TlBiS2 (R-3m) (at 4 GPa) was studied in PBEsol, where its lattice constant a equals 4.003 Å, its lattice constant c equals 21.04 Å, its density equals 8.149 g/cm³, its mean distance to the nearest neighbour equals 2.848 Å, its shortest distance from Bi to its first shell of neighbours equals 2.792 Å and its longest distance from Bi to its first shell of neighbours equals 2.792 Å. As measured, TlBiS2 (rhombohedral, R-3m) at ambient pressure has a = 4.15 Å (hexagonal axes).
Be2C (Fm-3m) was studied in PBEsol, where its lattice constant a equals 4.310 Å, its density equals 2.492 g/cm³ and its mean distance to the nearest neighbour equals 1.866 Å. As measured, it has a = 4.33 Å (CaF2 type) and a density of 2.44 g/cm³ (given as specific gravity).
Within PBEsol, LiF (Fm-3m) (at 3 GPa) is found to have a lattice constant a of 3.964 Å, a density of 2.766 g/cm³, a mean distance to the nearest neighbour of 1.982 Å, a shortest distance from F to its first shell of neighbours of 1.982 Å, a longest distance from F to its first shell of neighbours of 1.982 Å and a change in volume of -3.688 %. In the lab, LiF (Fm-3m) at ambient pressure shows a = 4.027 Å (single crystal, from 2d spacing of (200) planes). In the lab, LiF (cubic, Fm-3m) at ambient pressure shows a density of 2.64 g/cm³ (298 K).
fluorite-type nickel disilicide was studied in PBEsol, where its lattice constant a equals 5.388 Å, its density equals 4.878 g/cm³, its mean distance to the nearest neighbour equals 2.333 Å, its shortest distance from Ni to its first shell of neighbours equals 2.333 Å and its longest distance from Ni to its first shell of neighbours equals 2.333 Å. In experiments on NiSi2 (Fm-3m), a = 5.39 Å (fluorite) and the density is 4.84 g/cm³ (C1 (CaF2 type)).
Within PBEsol, O3-LCO is found to have a lattice constant a of 2.815 Å, a lattice constant c of 13.80 Å, a density of 5.149 g/cm³ and a mean distance to the nearest neighbour of 1.951 Å. As measured, LiCoO2 (R-3m) has a = 2.817, c = 14.059 Å (powder) and a density of 5010 kg/m³ (298 K).
AlB2-type niobium diboride (P6/mmm, No. 191) (P = 6 GPa) was studied in PBEsol, where its lattice constant a equals 3.077 Å, its lattice constant c equals 3.265 Å, its density equals 7.106 g/cm³, its mean distance to the nearest neighbour equals 1.988 Å, its shortest distance from Nb to its first shell of neighbours equals 2.412 Å and its longest distance from Nb to its first shell of neighbours equals 2.412 Å. Experiment gives NbB2 (hexagonal, P6/mmm) at ambient pressure a density of 6.98 g/cm³. Experiment gives NbB2 (ε, AlB2 type, P6/mmm) at ambient pressure a = 3.089, c = 3.3 Å.
rock-salt magnesium sulfide (Fm-3m, No. 225) was studied in PBEsol, where its lattice constant a equals 5.178 Å, its density equals 2.697 g/cm³ and its mean distance to the nearest neighbour equals 2.589 Å. When it is measured, a = 5.191 Å (NaCl type) and the density is 2.68 g/cm³ (cubic, 298 K).
Within PBEsol, Ti (titanium) (P6/mmm, No. 191) (P = 6 GPa) is found to have a lattice constant a of 4.434 Å, a lattice constant c of 2.757 Å, a density of 5.080 g/cm³, a mean distance to the nearest neighbour of 2.626 Å, a shortest distance from Ti to its first shell of neighbours of 2.560 Å and a longest distance from Ti to its first shell of neighbours of 2.907 Å. As measured, Ti (P63/mmc) at ambient pressure has a density of 4540 kg/m³ (at STP). As measured, Ti (ω, hP2, P6/mmm) at ambient pressure has a = 4.625, c = 2.813 Å (metastable, decompressed).
Within PBEsol, B2 ScAg (Pm-3m) is found to have a lattice constant a of 3.381 Å, a density of 6.568 g/cm³ and a mean distance to the nearest neighbour of 2.928 Å. Experimentally, it has a = 3.412 Å (experimental lattice constant quoted from earlier work).
Within PBEsol, ordered Ga0.5Al0.5P (P-4m2, No. 115) (under biaxial strain of +1% in the (001) plane) is found to have a lattice constant a of 3.895 Å, a lattice constant c of 5.393 Å, a density of 3.219 g/cm³, a mean distance to the nearest neighbour of 2.369 Å, a shortest distance from Ga to its first shell of neighbours of 2.369 Å and a longest distance from Ga to its first shell of neighbours of 2.369 Å.
InAl2BN4 (P-42m, No. 111) (uniaxial strain ∥ [001]: +1%) was studied in PBEsol, where its lattice constant a equals 4.359 Å, its lattice constant c equals 4.313 Å, its density equals 4.774 g/cm³, its mean distance to the nearest neighbour equals 1.772 Å, its shortest distance from B to its first shell of neighbours equals 1.652 Å and its longest distance from B to its first shell of neighbours equals 1.652 Å.
Within PBEsol, zinc-blende ZnS (P = 2.5 GPa) is found to have a lattice constant a of 5.306 Å, a density of 4.331 g/cm³, a mean distance to the nearest neighbour of 2.298 Å, a shortest distance from Zn to its first shell of neighbours of 2.298 Å, a longest distance from Zn to its first shell of neighbours of 2.298 Å and a change in volume of -2.899 %. When ZnS (F-43m) at ambient pressure is measured, a = 5.41 Å (quoted from Landolt-Börnstein). When ZnS (α, cubic, F-43m) at ambient pressure is measured, the density is 4.09 g/cm³ (293 K).
fluorite cadmium fluoride (Fm-3m, No. 225) (P = 10 GPa) was studied in PBEsol, where its lattice constant a equals 5.262 Å, its density equals 6.857 g/cm³, its mean distance to the nearest neighbour equals 2.279 Å, its shortest distance from Cd to its first shell of neighbours equals 2.279 Å, its longest distance from Cd to its first shell of neighbours equals 2.279 Å and its change in volume equals -7.274 %. Experiment gives CdF2 (Fm-3m) at ambient pressure a density of 6.33 g/cm³ (298 K). Experiment gives CdF2 (cF12, Fm-3m) at ambient pressure a = 5.39 Å.
Within PBEsol, hcp magnesium is found to have a lattice constant a of 3.180 Å, a lattice constant c of 5.138 Å, a density of 1.794 g/cm³ and a mean distance to the nearest neighbour of 3.158 Å. When it is measured, a = 3.209, c = 5.21 Å (hcp, 298 K) and the density is 1.74 g/cm³ (hex).
Within r2SCAN, L10 AuCu is found to have a lattice constant a of 2.852 Å, a lattice constant c of 3.574 Å, a density of 14.89 g/cm³ and a mean distance to the nearest neighbour of 2.694 Å. When it is measured, a = 2.8, c = 3.67 Å (diffraction). When AuCu (tetra-auricupride, P4/mmm) is measured, the density is 15.03 g/cm³.
epsilon-titanium hydride was studied in r2SCAN, where its lattice constant a equals 3.201 Å, its lattice constant c equals 4.171 Å, its density equals 3.877 g/cm³ and its mean distance to the nearest neighbour equals 1.910 Å. In experiments on it, a = 4.44 Å (ε, face-centred tetragonal, face-centred tetragonal cell, cathodically formed hydride layer) and the density is 3.91 g/cm³ (face-centred tetragonal).
rock-salt LaP (Fm-3m) was studied in PBEsol, where its lattice constant a equals 5.976 Å, its density equals 5.287 g/cm³, its mean distance to the nearest neighbour equals 2.988 Å and its mean distance from P to its 6 nearest neighbours equals 2.988 Å. When it is measured, a = 6.013 Å (NaCl type) and the density is 5.22 g/cm³.
Within PBEsol, cubic rubidium telluride is found to have a lattice constant a of 8.438 Å, a density of 3.301 g/cm³, a mean distance to the nearest neighbour of 3.654 Å and a mean distance from Te to its 8 nearest neighbours of 3.654 Å. Measurements on it find a = 8.49 Å (powder). Measurements on Rb2Te (phase not stated) find a density of 3.62 g/cm³ (pycnometric).
Within PBEsol, GaBPSb (P3m1) (+1.5% biaxial strain in the (0001) plane) is found to have a lattice constant a of 3.793 Å, a lattice constant c of 6.242 Å, a density of 4.981 g/cm³, a mean distance to the nearest neighbour of 2.161 Å, a shortest distance from B to its first shell of neighbours of 1.986 Å and a longest distance from B to its first shell of neighbours of 1.986 Å.
Within PBEsol, InP (indium phosphide) (uniaxial strain ∥ [111]: -0.5%) is found to have a lattice constant a of 5.869 Å, a density of 4.791 g/cm³, a mean distance to the nearest neighbour of 2.538 Å, a shortest distance from P to its first shell of neighbours of 2.538 Å, a longest distance from P to its first shell of neighbours of 2.542 Å and a mean transverse strain of 0.118 %. In the lab, unstrained InP (cubic, F-43m) shows a density of 4.79 g/cm³. In the lab, unstrained InP (sphalerite, F-43m) shows a = 5.869 Å (291.15 K).
Within PBEsol, CuPt-ordered In0.5Ga0.5P is found to have a lattice constant a of 3.997 Å, a lattice constant c of 19.67 Å, a density of 4.513 g/cm³ and a mean distance to the nearest neighbour of 2.402 Å.
rock-salt silver bromide (Fm-3m, No. 225) (P = 8 GPa) was studied in PBEsol, where its lattice constant a equals 5.463 Å, its density equals 7.648 g/cm³, its mean distance to the nearest neighbour equals 2.732 Å, its shortest distance from Br to its first shell of neighbours equals 2.732 Å, its longest distance from Br to its first shell of neighbours equals 2.732 Å and its change in volume equals -10.68 %. Measurements on AgBr (bromyrite, Fm-3m) at ambient pressure find a density of 6.5 g/cm³ (calculated from X-ray cell). Measurements on AgBr (sodium chloride structure, Fm-3m) at ambient pressure find a = 5.77 Å (298 K).
Within PBEsol, AgAl5 (P2/m, No. 10) is found to have a lattice constant a of 4.776 Å, a lattice constant b of 2.894 Å, a lattice constant c of 7.077 Å, a density of 4.123 g/cm³, a mean distance to the nearest neighbour of 2.786 Å and a β of the conventional cell of 91.13 °.
Within PBEsol, ordered Ga0.5Al0.5As (P3m1, No. 156) (P = 2 GPa) is found to have a lattice constant a of 3.976 Å, a lattice constant c of 6.544 Å, a density of 4.570 g/cm³, a mean distance to the nearest neighbour of 2.438 Å, a shortest distance from Ga to its first shell of neighbours of 2.443 Å and a longest distance from Ga to its first shell of neighbours of 2.449 Å.
Within PBEsol, half-Heusler ScPdSb is found to have a lattice constant a of 6.294 Å, a density of 7.276 g/cm³, a mean distance to the nearest neighbour of 2.725 Å, a shortest distance from Sc to its first shell of neighbours of 2.725 Å and a longest distance from Sc to its first shell of neighbours of 2.725 Å.
Within PBEsol, ZrVC2 (P4/mmm, No. 123) is found to have a lattice constant a of 3.145 Å, a lattice constant c of 4.377 Å, a density of 6.376 g/cm³ and a mean distance to the nearest neighbour of 2.189 Å.
AlBN2 (P3m1, No. 156) (uniaxial strain ∥ [1-100]: -2.25%) was studied in PBEsol, where its lattice constant a equals 2.808 Å, its lattice constant c equals 4.675 Å, its density equals 3.371 g/cm³, its mean distance to the nearest neighbour equals 1.626 Å, its shortest distance from N to its first shell of neighbours equals 1.518 Å and its longest distance from N to its first shell of neighbours equals 1.889 Å.
YNiBC (P4/nmm, No. 129) was studied in PBEsol, where its lattice constant a equals 3.544 Å, its lattice constant c equals 7.496 Å, its density equals 6.012 g/cm³ and its mean distance to the nearest neighbour equals 1.871 Å.
Within PBEsol, ScInAlN3 (P3m1, No. 156) is found to have a lattice constant a of 3.122 Å, a lattice constant c of 7.612 Å, a density of 5.913 g/cm³ and a mean distance to the nearest neighbour of 2.171 Å.
Within PBEsol, hcp Ag (P63/mmc) is found to have a lattice constant a of 2.851 Å, a lattice constant c of 4.739 Å, a density of 10.74 g/cm³, a mean distance to the nearest neighbour of 2.851 Å, a shortest distance from Ag to its first shell of neighbours of 2.851 Å and a longest distance from Ag to its first shell of neighbours of 2.885 Å. Experiment gives it a = 2.93, c = 4.79 Å (diffraction). Experiment gives Ag (fcc, Fm-3m) a density of 10.51 g/cm³.
Within PBEsol, CdTe (cadmium telluride) (P = 4 GPa) is found to have a lattice constant a of 6.323 Å, a density of 6.306 g/cm³, a mean distance to the nearest neighbour of 2.738 Å, a shortest distance from Te to its first shell of neighbours of 2.738 Å, a longest distance from Te to its first shell of neighbours of 2.738 Å and a change in volume of -7.642 %. Experimentally, CdTe (zincblende, F-43m) at ambient pressure has a = 6.48 Å (300 K) and a density of 5.8 g/cm³ (300 K).
Within PBEsol, AlAs (aluminum arsenide) (under biaxial strain of -2% in the (111) plane) is found to have a lattice constant a of 5.627 Å, a density of 3.801 g/cm³, a mean distance to the nearest neighbour of 2.431 Å, a shortest distance from As to its first shell of neighbours of 2.431 Å, a longest distance from As to its first shell of neighbours of 2.455 Å and a strain normal to the (111) plane of 1.115 %. In the lab, unstrained AlAs (zincblende, F-43m) shows a = 5.66 Å (291 K) and a density of 3.76 g/cm³.